## La-Ag-Al compound LaAgAl₂ (Cmcm, #63), (110) surface
DFT (r2SCAN) results
electron work function: 3.04 eV

## TiAuAl2 (P4/mmm), (111) surface
r2SCAN+rVV10 results
electron work function: 4.45 eV

## yttrium ruthenium silicide YRu₃Si₂ (P6/mmm, #191), (202̄1) surface
DFT (r2SCAN) results
electron work function: 4.42 eV

## NiAs-type CoSb (P63/mmc), (11-23) surface
r2SCAN+rVV10 results
electron work function: 4.58 eV

## Mo-Ir compound MoIr₃ (Pm3̄m, #221), (221) surface
DFT (r2SCAN) results
electron work function: 4.90 eV

## Ca-Y-In compound CaY₅In₃ (P6₃/mcm, #193), (101̄0) surface
DFT (r2SCAN) results
electron work function: 3.61 eV

## tantalum gallium boride Ta₄GaB (P4/mcc, #124), (111) surface
DFT (r2SCAN) results
electron work function: 3.81 eV

## CuPtSbS2 (Pnma), (001) surface
r2SCAN+rVV10 results
electron work function: 5.10 eV

## erbium platinum silicide ErPtSi (Pnma, #62), (101) surface
DFT (r2SCAN) results
electron work function: 3.14 eV

## Ta-Ir compound Ta₂Ir (P4₂/mnm, #136), (310) surface
DFT (r2SCAN) results
electron work function: 4.49 eV

## sodium lead selenide NaPb₂Se₃ (Immm, #71), (010) surface
r2SCAN+rVV10 results
electron work function: 4.97 eV

## Gd-Ni compound GdNi₃ (R3̄m, #166), (011̄2) surface
DFT (r2SCAN) results
electron work function: 3.64 eV

## hafnium nitride Hf₄N₃ (C2/m, #12), (101) surface
DFT (r2SCAN) results
electron work function: 3.06 eV

## face-centered cubic palladium, (111) surface
DFT (r2SCAN) results
electron work function: 5.23 eV
expt.: work function = 5.67 eV ((111) face, from a review of measurements)

## Ca2MgCu2 (C2/c), (010) surface
DFT (r2SCAN) results
electron work function: 3.13 eV

## Pt₄Sr₂Si₂As (I4̄m2, #119), (114) surface
DFT (r2SCAN) results
electron work function: 3.89 eV

## titanium copper silicide TiCuSi (Pnma, #62), (013) surface
DFT (r2SCAN) results
electron work function: 4.32 eV

## zirconium nickel germanide ZrNiGe (Pnma, #62), (201) surface, no spin
DFT (r2SCAN) results
electron work function: 3.79 eV

## yttrium silicide Y₃Si₂ (P4/mbm, #127), (211) surface
DFT (r2SCAN) results
electron work function: 3.27 eV

## vanadium germanide V₅Ge₃ (I4/mcm, #140), (001) surface
DFT (r2SCAN) results
electron work function: 4.01 eV

## K-Pd compound KPd₂ (Fd3̄m, #227), (311) surface
DFT (r2SCAN) results
electron work function: 3.20 eV

## Ti2Si (I4/mcm), (312) surface
DFT (PBEsol) results
electron work function: 3.96 eV

## Y-Sc-Mg compound YSc₂Mg₂ (Cmcm, #63), (151) surface
DFT (PBEsol) results
electron work function: 3.60 eV

## cobalt zinc silicide Co₂ZnSi (Fm3̄m, #225), (331) surface
DFT (r2SCAN) results
electron work function: 4.56 eV